compound  symmetry  case  experiment  theory  remark  calculated minimum vertical band gap [eV]
zinc-blende CdS  F-43m  +3.6% uniaxial strain along [111]  unstrained CdS (sphalerite, F-43m): band gap 2.42 eV (298 K)  HSE06@PBE  -  1.899
KLaS2  No. 166  -  -  HSE06@PBE  -  3.842
zinc-blende GaP  -  at 1 GPa  GaP (F-43m) at ambient pressure: smallest direct gap 2.78 eV (E0 end point of the alloy series)  r2SCAN meta-GGA  -  2.381
RuSe2  No. 205  -  -  vdW-DF-cx  doubtful: the gap is so narrow that the bands may be crossed or inverted  0.400
zinc-blende AlAs  -  -2.4% uniaxial strain along [110]  unstrained AlAs (zinc blende, F-43m): smallest direct gap 3.03 eV (300 K)  DFT (PBEsol)  -  1.795
cubic BaCl2  -  -  -  GW (G₀W₀@PBE)  -  7.955
K2NaRhF6  No. 225  -  -  HSE06 hybrid DFT  -  4.532
K3P  No. 225  -  -  HSE06@PBE  -  1.751
zinc-blende BP  -  -  BP (F-43m): smallest direct gap 4.25 eV (film, photo- and electroreflectance)  DFT-LDA  -  3.453
half-Heusler ScNiSb  F-43m  -0.5% biaxial strain in the (111) plane  -  HSE06 hybrid DFT  -  1.665
InGa2P2As  No. 156  -  -  HSE06@PBE  -  1.380
InAl2Sb2As  I-4m2  -  -  GW (G₀W₀@PBE)  -  1.019
ZnGeN2  No. 166  -  ZnGeN2 (beta-NaFeO2-type orthorhombic, Pna21): band gap 3.4 eV (powder, UV-vis diffuse reflectance)  HSE06@PBE  -  2.109
antifluorite Na2Te  -  -0.8% biaxial strain in the (001) plane  -  GLLB-SC  -  4.557
ordered Ge0.5Si0.5O2  No. 88  on the lattice of ZrSiO4  -  DFT (PBE)  -  0.832
ordered In0.5Al0.5P  No. 115  -1.2% uniaxial strain along [100]  In0.5Al0.5P (zincblende random alloy, F-43m): smallest direct gap 2.6 eV (film, low-temperature optical absorption)  HSE06@PBE  -  2.468
NaScS2  No. 166  -  -  DFT (PBEsol)  -  2.387
CaMg2As2  P-3m1  +1.5% biaxial strain in the (0001) plane  -  PBEsol+D3(BJ)  -  1.383
AgBiS2  No. 166  -  -  HSE06@PBE  -  1.768
PtS  No. 131  -2.25% uniaxial strain along [001], other dimensions held  unstrained PtS (tetragonal, B17, P42/mmc): optical gap 0.8 eV (polycrystal)  DFT (PBE)  -  0.549
BeZnS2  No. 160  +1% uniaxial strain along [0001]  -  HSE06@PBE  -  4.449
zinc-blende AlP  F-43m  +2% uniaxial strain along [001], other dimensions held  unstrained AlP (F-43m): smallest direct gap 3.62 eV  GW (G₀W₀@LDA)  -  3.763
beta-Si3N4  P63/m  started as P63/m  Si3N4 (c (cubic), Fd-3m): band gap 4.8 eV  HSE06+D3(BJ)  -  6.004
AlBAs2  No. 115  at 6 GPa  -  DFT (PBE)  -  0.624
ordered Mg0.5Hg0.5S  No. 115  -3% uniaxial strain along [001], other dimensions held  -  MS2  -  1.559
elpasolite Cs2NaInF6  -  -  -  WC  -  5.611
3C-SiC  -  at 5 GPa  SiC (3C, F-43m) at ambient pressure: smallest direct gap 6.0 eV (298 K)  PBE0@PBE  -  6.446
ordered Sc0.5In0.5N  No. 115  -0.5% biaxial strain in the (001) plane  -  rSCAN  -  2.295
B3N2As  I-4m2  +0.8% biaxial strain in the (001) plane  -  HSE06 hybrid DFT  -  1.950
layered LiCoO2  R-3m  at 1.5 GPa  -  GW (G₀W₀@PBEsol)  -  1.905
antifluorite Rb2S  Fm-3m  -1.6% biaxial strain in the (001) plane  -  DFT (PBE)  -  2.621
zinc-blende ZnO  -  +3% biaxial strain in the (111) plane, other dimensions held  unstrained ZnO (zinc blende, F-43m): band gap 3.27 eV  HSE06@PBE  -  2.266